trigonal CaInAl<sub>2</sub>As(11-20) surface (space group P3m1, #156), 6.6 Å film by DFT (PBE) -> γ<sub>surf</sub> 0.4 J/m^2
orthorhombic ZrTiN (space group Pmn2<sub>1</sub>, #31), neutral point defect Ti<sub>Zr</sub>, 24-atom cell by r2SCAN meta-GGA -> electronic density of states near the Fermi level (within about 0.4 eV) 0.492 states/eV per atom
monoclinic Hf<sub>3</sub>ZrSe<sub>8</sub> (space group P2/m, #10), two-dimensional crystal, 1 layer by rev-vdW-DF2 -> heat of formation -1.3 eV/atom
Si2N2O (space group Cmc21), (010) surface, 11.1 Å film by HSE06 hybrid DFT -> CBM depth below vacuum 3.0 eV
monoclinic SnZrGe<sub>2</sub>Si<sub>2</sub>N<sub>8</sub> (space group Pm, #6), neutral point defect Si<sub>Ge</sub> (site 2 of 2), 28-atom cell, from the pure elements by DFT-LDA -> defect formation enthalpy ΔH<sub>f</sub> -2.2 eV
In<sub>2</sub>Al<sub>2</sub>Se<sub>3</sub>Te<sub>3</sub>, point defect Br<sub>Te</sub> (next to 1 Al and 2 In) in a sheet, 1 in 6 by DFT (PBE) -> unit-cell parameter a 3.925 Å, unit-cell edge length b 7.157 Å, thickness between the outermost atoms 7.033 Å, ⟨d⟩ from the doped site to its 3 NNs 3.054 Å, ΔA<sub>atom</sub>/A<sub>atom</sub> -0.893 %
Si (space group C2/m), (001) surface, 4.7 Å film, hydrogen-capped by vdW-DF-C09 -> IP 5.3 eV
tetragonal sodium bismuth disulfide (space group I4<sub>1</sub>/amd, #141) by DFT-LDA -> heat of formation -0.8 eV/atom
triclinic Pt<sub>3</sub>AuAg (space group P-1, #2) by PET-OMat-S (machine-learned potential) -> cell volume per atom 16 Å³/atom
monoclinic BaGa<sub>2</sub>As<sub>2</sub>(010) surface (space group P2<sub>1</sub>/c, #14), 5.1 Å film by DFT (PBE) -> CBM depth below vacuum 2.7 eV
tetragonal LaRu<sub>2</sub>Al<sub>2</sub>B (space group P4/mmm, #123), neutral point defect V<sub>B</sub>, 24-atom cell, from the pure elements by DFT (PBE) -> defect formation enthalpy ΔH<sub>f</sub> 1.8 eV
cubic MoRu(110) surface (space group Pm-3m, #221), 11.0 Å film by DFT (PBEsol) (remark: doubtful: the cells may differ in a second way, such as a distortion that only some of them made, so their differences needn't come from the stated change) -> electronic density of states near the Fermi level (within about 0.2 eV) 1.032 states/eV per atom
cubic palladium (space group Fm-3m, #225), neutral point defect H<sub>i</sub>, 27-atom cell, from the pure elements by DFT (PBEsol) -> defect formation enthalpy ΔH<sub>f</sub> -0.3 eV
cadmium(II) selenide, film, in (10-10) orientation,, about 11 Å thick, with Te for the outermost Se by r2SCAN meta-GGA -> IP 5.2 eV
PbSi2Ge3 (space group Imm2), (010) surface, 12.2 Å film by AM05 -> vacuum work function 4.6 eV
Sb4Se3Te3 (space group C2/m), (010) surface, 4.1 Å film by r2SCAN meta-GGA -> IP 5.2 eV
cubic red copper oxide (space group Pn-3m, #224), neutral point defect V<sub>Cu</sub>, 24-atom cell, O-rich by r2SCAN meta-GGA (remark: doubtful: it includes the strain energy of another functional's geometry) -> defect formation enthalpy ΔH<sub>f</sub> 0.1 eV
anticotunnite sodium monosulfide(010) surface, 10.8 Å film by DFT-LDA -> CBM depth below vacuum 2.7 eV
cubic Ga<sub>4</sub>As<sub>3</sub>P (space group P-43m, #215) by GW (G₀W₀@PBEsol) -> calculated E<sub>gap</sub> 1.6 eV [experimental value: Ga4As3P (alloy, F-43m): band gap = 1.72 eV (film, photoluminescence)]
tetragonal Hf<sub>5</sub>TiCr<sub>2</sub>N<sub>8</sub> (space group I4/mmm, #139) by r2SCAN meta-GGA -> heat of formation -1.7 eV/atom
defect chalcopyrite cadmium gallium sulfide (space group I-4, #82) by PET-OMAD-S (machine-learned potential) -> cell volume per atom 22 Å³/atom [experimental value: volume = 22.37 Å³/atom (diffraction)]
orthorhombic Li<sub>2</sub>HOI(001) surface (space group Pnma, #62), 13.2 Å film by SevenNet-l3i5 (machine-learned potential) -> γ<sub>surf</sub> 0.2 J/m^2
Pd2SiGe (space group Pmc21), (010) surface, 6.2 Å film by r2SCAN meta-GGA -> vacuum work function 4.3 eV
cubic Laves phase ScAl<sub>2</sub>, neutral point defect Al<sub>Sc</sub>, 24-atom cell, Sc-rich by revTPSS (remark: doubtful: it includes the strain energy of another functional's geometry) -> defect formation enthalpy ΔH<sub>f</sub> 2.5 eV